ordered Mg0.25Cd0.25Zn0.5O (Pm, No. 6), +2% biaxial strain in the (100) plane by PBE → longest Zn–X distance (X = first-shell neighbor) 2.032 Å, perpendicular strain ε_⊥ along the (100) normal -3.192 %
W2S3Se (Pm) by PBE → computed band gap 0.91 eV
SnTiS2Se2 (P3m1), -1% biaxial strain in the (0001) plane by rVV10 → V/N 23.1 Å³/atom
Rb3Co2O4 (Cmcm, No. 63) by r2SCAN → maximum site-projected spin moment 1.510 μB
K2TaCl6 (Fm-3m, No. 225) by PBEsol → electronic density of states near the Fermi level (within about 0.2 eV) 0.796 states/eV per atom
HfVO4 (P21/c, No. 14), -0.8% uniaxial strain along [010] by PBEsol → electronic density of states near the Fermi level (within about 0.4 eV) 0.419 states/eV per atom, maximum site-projected spin moment 0.987 μB, strain energy 0.353 meV atom⁻¹, uniaxial stress (+ tensile, − compressive) -1.190 GPa
HgGeO3 (R32, No. 155) by r2SCAN+D3(BJ) (remark: doubtful: it includes the strain energy of another functional's geometry) → enthalpy of formation -1.12 eV atom⁻¹
Pd2PtCo3O6 (C2/m, No. 12), +1.5% biaxial strain in the (010) plane by PW91 → electronic density of states near the Fermi level (within about 0.4 eV) 0.293 states/eV per atom
Zr2Pt2S4Te3Se, sheet by PBEsol → E_vac − E_F 4.61 eV
LaTaO4 (R-3m) by PBE → computed band gap 2.63 eV
zinc-blende ZrC (F-43m) by PET-OMat-S (machine-learned potential) → compression modulus 134 GPa [experiment: ZrC (rock salt, Fm-3m): bulk modulus 223 GPa (single crystal, from measured single-crystal elastic constants)]
BaSrHfPbO6 (F-43m, No. 216) by SCAN (remark: doubtful) → effective mass of electrons 0.33 mₑ
ordered Ge0.5Sn0.5O2 (Cmmm, No. 65), +3% uniaxial strain along [010], other dimensions held by rigid-ion Morse (force field) (remark: without LO-TO splitting) → top zone-centre optical mode 879 1/cm
NiAuSn8 (C222), -1.2% biaxial strain in the (100) plane by PBEsol → V/N 23.1 Å³/atom
MgGeN2 (P3m1, No. 156), -0.8% uniaxial strain along [0001] by HSE06 → computed band gap 1.21 eV [experiment: MgGeN2 (Pna21): band gap 4.28 eV (film, optical transmittance)]
Li3Ag3SbAs (P3m1) by LDA → electronic density of states near the Fermi level (within about 0.2 eV) 0.088 states/eV per atom
TiWS3Se (P3m1, No. 156) by GFN1-xTB (tight binding) → isotropic shear modulus μ (Hill approximation) 22.36 GPa, VRH Young's modulus 59.18 GPa, elastic constant C11 149.9 GPa, elastic constant C12 43.06 GPa, elastic constant C13 18.27 GPa, elastic constant C33 77.99 GPa
Sc4N3F3 (C2) by PBE (remark: doubtful: it includes the strain energy of another functional's geometry) → enthalpy of formation -2.45 eV atom⁻¹
CsCuVN2 (P-4m2), on the lattice of RbCuVN2 by LDA → magnetization M 0.05 μB per atom
ordered Cs0.5Li0.5PbCl3 (P4/mmm, No. 123) by PBEsol → computed E_g (direct) 2.067 eV
NaAlTe2 (I4/mcm, No. 140), at 1 GPa by r2SCAN (remark: doubtful) → hole effective mass (harmonic mean over directions) 0.669 mₑ
In2O3 (Pbcn, No. 60), +6.75% shear strain between [010] and [100] by PBE → effective mass of electrons 0.13 mₑ [experiment: unstrained In2O3 (Ia-3): electron mass 0.3 m_e (crystalline)]
SrHfO3 (R3m, No. 160), at 20 GPa by PBEsol (remark: doubtful) → softest optical mode frequency at q = 0 (negative if unstable) -30.04 1/cm
Ga2PCl (Pmn21, No. 31) by rev-vdW-DF2 → V/N 22.8 Å³/atom
AuCl (P42/ncm, No. 138) by vdW-DF-C09 → softest optical mode frequency at q = 0 (negative if unstable) 25.32 1/cm
Hf4VCN4 (R3m) by TPSS → electronic density of states near the Fermi level (within about 0.2 eV) 0.460 states/eV per atom, spin polarisation near the Fermi level 37.84 %, maximum site-projected spin moment 1.183 μB
CdZnSSe (P3m1), on the lattice of HgZnSSe by PET-MAD-S 1.6 (machine-learned potential) → elastic constant C44 17.87 GPa, isotropic Poisson ratio (VRH) 0.330, isotropic aggregate V_P 4.151 km s⁻¹, polycrystalline shear wave velocity 2.091 km s⁻¹, θ_D from elastic constants 240.7 K
CoNiAl (P3m1, No. 156) by MACE-MPA-0 (machine-learned potential) → V/N 11.9 Å³/atom
Pb2SnTiO6 (P4/mmm, No. 123) by LDA → enthalpy of formation -2.14 eV atom⁻¹
MnB2 (P6/mmm, No. 191), -3.6% biaxial strain in the (11-20) plane by r2SCAN (remark: not the ground state) → magnetization M 0.76 μB per atom [experiment: unstrained MnB2 (AlB2 type, P6/mmm): saturation moment per atom 0.0633 μB]
GeO2 (Pccn, No. 56) by rigid-ion Morse (force field) → V/N 16.9 Å³/atom [experiment: GeO2 (P42/mnm): volume 9.20 Å³/atom (diffraction)]
MoB2 (P63/mmc, No. 194), at 4 GPa by PBEsol → cell parameter a 2.985 Å, unit cell dimension c 13.83 Å, ρ 7.317 g/cm³, ⟨d_NN⟩ 1.921 Å, shortest center-to-vertex distance in the B coordination polyhedron 1.724 Å, longest B–X distance (X = first-shell neighbor) 1.837 Å [experiment: MoB2 (AlB2 type, P6/mmm) at ambient pressure: density 7780 kg/m³]